Calculations on UCu2Si2 [P4/nmm] with DFT (PBEsol) yield a total magnetic moment per atom of 0.44 Bohr magnetons per atom. Measurements on UCu2Si2 (I4/mmm) find a net moment of 0.35 μB/atom (at 2 K, by magnetisation measurements, on a single crystal).
With DFT (PBEsol), we obtain for double perovskite Ba2LuO6Ru a total magnetic moment per atom of 0.29 Bohr magnetons per atom.